RPBE against the same mixture relaxed again run on Ta₄N₅ (space group I4/m), compare: mixture finished: RPBE formation energy with respect to the mixture of competing phases = 42 meV atom⁻¹
DFT-r2SCAN run on Dy₃U₂Ru₄ (space group C2/m), (203̄) surface finished: electron work function = 3.3 eV
the study of a defect (r²SCAN, against HSE06's band edges) run on BiTa₇O₁₉ (space group P6̄c2), interstitial Be finished: ΔHf of the defect at EF = E_VBM + Eg/2 in its most favorable growth limit = -0.20 eV, formation energy of the interstitial with the Fermi level at midgap, referenced to the pure element = -3.48 eV
r²SCAN, of the electrons alone, at long wavelengths run on TaNbO2N2 (space group C2/m) finished: birefringence Δn = 0.264, index of refraction (n) = 2.696
DFT-HSE06 run on VSb3C8N8H20F24 (space group P1) finished: theoretical lowest direct bandgap = 4.55 eV
DFT-r2SCAN run on YTaPt₆ (space group P4/mmm), interstitial S finished: S binding energy (one added atom) = -3.26 eV, relaxation volume Ω_rel of an interstitial sulfur atom = 25.4 Å³, ΔM_tot of the cell on adding one S atom = 0.00 μ_B
DFT-r2SCAN run on AuSbN₂ (space group I4̄2d) finished: magnetic moment = 0.0 Bohr magnetons per atom
r²SCAN+U run on Bi₂MnScO₆ (space group C2/c) finished: ρ_calc = 7.80 g/cc, energy relative to competing phases = 33 meV atom⁻¹
DFT-r2SCAN run on SnNb2O6 (space group Pnma) finished: theoretical energy band gap = 1.8 eV [experiment: SnNb2O6 (C2/c): band gap = 2.3 eV]
DFT-r2SCAN run on AgIn₃As₂Se₂ (space group P4̄m2), (001) surface finished: surface energy per unit area = 0.2 J/m²
DFT-r2SCAN run on Sr2Si5N8 (space group Pmn21) finished: enthalpy of formation = -1.4 eV/atom
DFT-r2SCAN run on Er₂CBi (space group P6₃/mmc) finished: atomic volume = 22 Å^3/atom
DFT-r2SCAN run on Zr6As2O (space group C2/m), (310) surface finished: electron work function = 3.8 eV
r²SCAN+D4 run on C (space group R3̄m) finished: enthalpy of formation = 0.0 eV/atom [experiment: C (diamond, Fd-3m): formation enthalpy = 0.01965 eV/atom (298 K)]
HSE06+D3 run on Cu₂HgSnSeS₃ (space group Cm) finished: atomic volume = 21 Å^3/atom
DFT-HSE06 run on CaCu₃Sn₄O₁₂ (space group Im3̄) finished: enthalpy of formation = -1.5 eV/atom
DFT-r2SCAN run on Pd₇Au₅ (space group C2/m) finished: magnetic moment = 0.0 Bohr magnetons per atom
DD-r²SCANH with spin-orbit coupling run on AgC₂N₃ (space group P3₁21) finished: theoretical energy band gap = 5.4 eV
r²SCAN+rVV10 run on Y₂RhSi₂ (space group C2/m) finished: largest local moment = 0.17 μ_B, μ0M = 0.07 T, Fermi-level spin polarization magnitude = 29 %
HSE06+D3 run on BaSn2Br6 (space group P-31m) finished: theoretical lowest direct bandgap = 3.32 eV, theoretical Eg (with SOC) = 3.23 eV, ρ_calc = 4.27 g/cc, energy relative to competing phases = 78 meV atom⁻¹
DFT-r2SCAN run on GdMoO₅ (space group P2₁/c), (010) surface finished: IP = 7.4 eV
DFT-r2SCAN run on CaTiPd₆ (space group P4/mmm), interstitial B finished: B binding energy (one added atom) = 1.62 eV, relaxation volume Ω_rel of an interstitial boron atom = 8.6 Å³, ΔM_tot of the cell on adding one B atom = 0.00 μ_B
an optimally tuned hybrid (PBE-based) run on AgCu₂PS₄ (space group Pmn2₁) finished: optimally tuned αSR = 26.3 %, spread Ω of the Wannier function used in the optimal tuning = 1.01 Å²
r²SCAN+rVV10 run on BaZnOTe (space group P6₃mc) (remark: no self-trapped carrier was found) finished: hole self-trapping energy = 0.00 eV
learned potential, on a structure that it relaxed and DFT didn't run on Nb₃Se₂ (space group I4/mmm), (001) surface, slab: large finished: E_ads(H) from an ML potential on its own relaxed geometry without DFT relaxation = 0.55 eV
DFT-r2SCAN run on LaMn₂Ge₂ (space group I4/mmm) finished: magnetic moment = 0.0 Bohr magnetons per atom [experiment: net moment = 0.624 μB/atom (roughly, the net moment of a noncollinear order, at 10 K, by SQUID magnetometry, on a single crystal)]
HSE06 with spin-orbit coupling where it matters, at 300 K run on AuScS₂ (space group R3̄m) finished: density of states effective mass of holes calculated with the HSE06 hybrid functional = 0.44 m₀
DFT-r2SCAN run on Sc₃TaRu₄ (space group I4/mmm) finished: magnetic moment = 0.0 Bohr magnetons per atom
DFT-r2SCAN run on Ti₂WGa (space group Fm3̄m) finished: magnetic moment = 0.0 Bohr magnetons per atom
DFT-r2SCAN run on WAlSi (space group P3₂12), (112̄0) surface finished: electron work function = 4.5 eV
DFT-r2SCAN run on La2ZnSnO6 (space group P21/c) finished: bulk modulus B = 155 GPa
QSGW with the vertex run on Cs2ZnSnTe4 (space group I-42m) finished: bandgap Eg (QSGW + vertex) = 2.35 eV, smallest direct gap in vertex-corrected quasiparticle self-consistent GW = 2.80 eV